DFT results

DFT-LDA predicts that Ba4Ga3Si (space group Pmm2) has a calculated VBM–CBM gap of 0.00 eV.
DFT (PBEsol) predicts that tetragonal Pb2VO4 (space group No. 139) has a calculated VBM–CBM gap of 0.00 eV.
WC predicts that LaMnAl6 (space group P4/mmm) (spins ferromagnetic) has a calculated VBM–CBM gap of 0.00 eV.
LC-ωPBE predicts that 6H-Ba4Ta2O9 (space group No. 176) (-2.4% uniaxial strain along [1-100]) has a calculated VBM–CBM gap of 10.89 eV.
HSE03 gives monoclinic Fe3Ni7 (space group No. 12) (+1.5% biaxial strain in the (001) plane) a calculated VBM–CBM gap of 0.00 eV.
DD-PBE0 predicts that cubic NaBaSrO6At (space group No. 216) has a calculated VBM–CBM gap of 3.43 eV.
SOGGA11 predicts that monoclinic Sc2O3 (space group No. 12) (+2.4% shear strain between [001] and [010]) has a calculated VBM–CBM gap of 3.97 eV. As measured, unstrained Sc2O3 (Ia-3) has a band gap of 5.7 eV.
r2SCAN meta-GGA gives rhombohedral ordered In0.5Al0.5P0.75Sb0.25 (space group No. 160) (-2% biaxial strain in the (11-20) plane) a calculated VBM–CBM gap of 0.00 eV.
mBEEF predicts that trigonal ScGe2SbTe5 (space group No. 156) (-1% biaxial strain in the (0001) plane) has a calculated VBM–CBM gap of 0.46 eV.
HSE06 hybrid DFT predicts that monoclinic Mg3MoO6 (space group No. 12) has a calculated VBM–CBM gap of 3.19 eV.
HSE06+D3(BJ) predicts that hexagonal NbS2 (space group No. 194) (-2% uniaxial strain along [11-20]) has a calculated VBM–CBM gap of 0.00 eV. In the lab, unstrained NbS2 (2H, P63/mmc) shows a band gap of 0 eV (a metal, no gap).
WC predicts that cubic ZnFe3S4 (space group No. 215) (remark: not the ground state; doubtful) has a calculated VBM–CBM gap of 0.00 eV.
HSE06 hybrid DFT predicts that tetragonal Bi2O2Se (space group No. 139) has a calculated VBM–CBM gap of 1.24 eV.
HSE06 hybrid DFT gives YAlCu2O2Se2 (space group P4mm) (remark: doubtful) a calculated VBM–CBM gap of 0.35 eV.
OFR2 gives rhombohedral SbInPAs (space group No. 160) (at 4 GPa) a calculated VBM–CBM gap of 0.00 eV.
HSEsol gives monoclinic ordered Sn0.6Ge0.4 (space group No. 8) a calculated VBM–CBM gap of 0.00 eV.
B1WC predicts that orthorhombic Cs2PbTe2 (space group No. 72) has a calculated VBM–CBM gap of 2.30 eV.
r2SCAN0 gives KInI3 (space group R3) a calculated VBM–CBM gap of 2.26 eV.
BEEF-vdW predicts that MgZn3Se2Te2 (space group Cmmm) (on the lattice of MgCd3Se2Te2) has a calculated VBM–CBM gap of 0.00 eV.
HSE06 hybrid DFT gives orthorhombic TaRuCoAl (space group No. 47) a calculated VBM–CBM gap of 0.00 eV.
DSH gives GaS2 (space group P-1) a calculated VBM–CBM gap of 2.73 eV.
HSE06 hybrid DFT gives khatyrkite (Al2Cu) (-2.25% uniaxial strain along [100]) a calculated VBM–CBM gap of 0.00 eV. In experiments on unstrained Al2Cu (Al2Cu type, I4/mcm), the band gap is 0 eV (a metal, no gap).
HSE06 hybrid DFT predicts that monoclinic MnAu8Cu2 (space group No. 12) (+1.5% biaxial strain in the (100) plane, other dimensions held) has a calculated VBM–CBM gap of 0.00 eV.
PBEsol0 predicts that SnSiO4 (space group P312) (+3% biaxial strain in the (0001) plane) has a calculated VBM–CBM gap of 4.51 eV.
DFT (PBEsol) predicts that rhombohedral CsSbTe2 (space group No. 160) (+2.4% shear strain between [0001] and [11-20]) has a calculated VBM–CBM gap of 0.66 eV.
AM05 predicts that tetragonal Hf2Ag5 (space group No. 139) has a calculated VBM–CBM gap of 0.00 eV.
rev-vdW-DF2 gives IrRhZnAl (space group P4222) a calculated VBM–CBM gap of 0.00 eV.
DFT (PBEsol) gives Cu4In3Sn3 (space group P3m1) a calculated VBM–CBM gap of 0.00 eV.
sX-LDA predicts that RuAl2 (space group Fddd) (+3.6% uniaxial strain along [010], other dimensions held) has a calculated VBM–CBM gap of 0.19 eV. As measured, unstrained RuAl2 (Fddd) has a band gap of 0.3 eV (polycrystal, 95% dense, Arrhenius fit of resistivity above 500 K).
DFT-LDA predicts that W17O47 (space group P2/m) has a calculated VBM–CBM gap of 0.00 eV.
r2SCAN meta-GGA predicts that monoclinic La3Li2Ga2 (space group No. 12) (on the lattice of La3Cu2Ga2) has a calculated VBM–CBM gap of 0.00 eV.
GW (G₀W₀@r2SCAN) gives orthorhombic SiN (space group No. 58) a calculated VBM–CBM gap of 3.21 eV.